Simulation summary

orthorhombic Ni$_3$Au$_3$Sn$_2$ [No. 38] by vdW-DF-cx → heat of formation 0.07 eV/atom
orthorhombic NbZrTa$_2$Si$_8$ [No. 38] by PBEsol → heat of formation -0.49 eV/atom
orthorhombic In$_2$AlGaN$_3$As [No. 38] by LDA → heat of formation -0.29 eV/atom
rhombohedral InAlO$_3$ [No. 155] by MACE-MPA-0+D3(BJ) (machine-learned potential) → heat of formation -2.44 eV/atom
rhombohedral Ga$_6$AlP$_3$As$_4$ [No. 160] by PBEsol → heat of formation -0.36 eV/atom
orthorhombic SrCdSn$_2$ [No. 38] by LAK (remark: doubtful: it includes the strain energy of another functional's geometry) → heat of formation -0.16 eV/atom
orthorhombic AgBiSCl$_2$ [No. 63] by rev-vdW-DF2 → heat of formation -0.75 eV/atom
Cs2Cu2Cl3Br3 [Cm] by PBE (remark: doubtful: it includes the strain energy of another functional's geometry) → heat of formation -1.05 eV/atom
monoclinic W$_2$SSe$_2$Te [No. 8] by r2SCAN+D3(BJ) → heat of formation -0.55 eV/atom
monoclinic SnPbGa$_2$P$_2$As$_2$ [No. 8] by PBE (remark: doubtful: it includes the strain energy of another functional's geometry) → heat of formation -0.01 eV/atom
ilmenite-type LiNbO$_3$ by PBE (remark: doubtful: it includes the strain energy of another functional's geometry) → heat of formation -2.53 eV/atom [experimental value: LiNbO3 (rhombohedral, R3c): formation enthalpy = -1342 kJ/mol (powder, 298 K, oxide melt solution calorimetry with thermochemical cycle)]
rhombohedral Ga$_3$AlO$_6$ [No. 148] by MACE-MPA-0 (machine-learned potential) → heat of formation -2.28 eV/atom